Calculated properties

| Compound | Space group | Case | Method | Result | observed |
|---|---|---|---|---|---|
| trigonal ordered Sn₀.₆Ge₀.₄S₂ | #164 | (0001) biaxial strain, ε = -1.6% | hybrid DFT (HSE06) | calculated band-gap energy 1.44 eV | - |
| tetragonal iron silicide (FeSi₂) | #123 | - | DFT (LDA) | cell volume per atom 12.0 A^3/atom | volume 12.88 Å³/atom (diffraction) |